DFT results

With r2SCAN+rVV10 with HSE06 band edges, we obtain for the cubic Si(110)/β-Ba2TiO4(10-1) heterojunction a valence band step from Ba2TiO4 to Si of 3.57 eV and a conduction band step from Ba2TiO4 to Si of -1.08 eV.

Calculations on calcium orthostannate [Pbam] with r²SCAN yield a G of 71 GPa and a Young modulus of 181 GPa.

Calculations on P63/mmc MoTe2(0001) on P21/c Ba2TiO4(010) with r2SCAN+rVV10 with HSE06 band edges yield a valence band step from Ba2TiO4 to MoTe2 of 0.829 eV and a conduction band step from Ba2TiO4 to MoTe2 of -3.73 eV.

Calculations on the AgNbO3–NaNbO3 heterointerface, (001) orientation, at the in-plane lattice constant of SrTiO3 with a dielectric-dependent hybrid + SOC yield a valence band step from NaNbO3 to AgNbO3 of 1.01 eV, a calculated E_g(AgNbO3) of 2.18 eV and a calculated E_g(NaNbO3) of 3.48 eV.

With r2SCAN+rVV10 with HSE06 band edges, we obtain for the cubic NaBr(100)/trigonal CaMg2Sb2(0001) heterojunction a valence band step from CaMg2Sb2 to NaBr of -3.97 eV and a conduction band step from CaMg2Sb2 to NaBr of 0.197 eV.

With r2SCAN+rVV10 with HSE06 band edges, we obtain for the MoSTe/PdSe2 vdW heterojunction (remark: this method failed a lab check: barrier for holes) a valence band step from MoSTe to PdSe2 of -1.11 eV.

With r²SCAN, we obtain for amorphous AlSmO3 on GaN (remark: a learned potential made the glass) a gate dielectric density of 5.32 g cm⁻³ and a high-frequency dielectric constant of the insulator of 3.33.

Calculations on the tetragonal CuAlSe2(103)/tetragonal CuInSe2(103) heterojunction with r2SCAN+rVV10 with HSE06 band edges yield a valence band step from CuInSe2 to CuAlSe2 of -0.289 eV and a conduction band step from CuInSe2 to CuAlSe2 of 1.28 eV.

Calculations on the cubic AlP(110)/tetragonal CuGaS2(110) heterojunction with r2SCAN+rVV10 with HSE06 band edges yield a valence band step from CuGaS2 to AlP of -0.112 eV and a conduction band step from CuGaS2 to AlP of -0.0306 eV.

With r²SCAN, we obtain for In7Pd3 [Im-3m] an E_f of -0.46 eV per atom. As measured, it has a formation enthalpy of -430 kJ/mol (300 K, high-temperature direct drop calorimetry).

With r2SCAN+rVV10, we obtain for Fd-3m LiZn(111) on Fm-3m Cu(111) a work per unit area to separate the interface into two free surfaces of 2.00 J/m^2, a minimum distance across the interface d_min of 2.39 Å and a contact potential difference Φ(LiZn) − Φ(Cu) of -1.99 eV.

Calculations on a film of orthorhombic SrZnO2(001) on cubic KMnF3(111) with r2SCAN+rVV10 yield a work per unit area to separate the interface into two free surfaces of 1.62 J/m^2, a minimum distance across the interface d_min of 2.01 Å and an interface dipole potential step ΔV of -0.697 eV.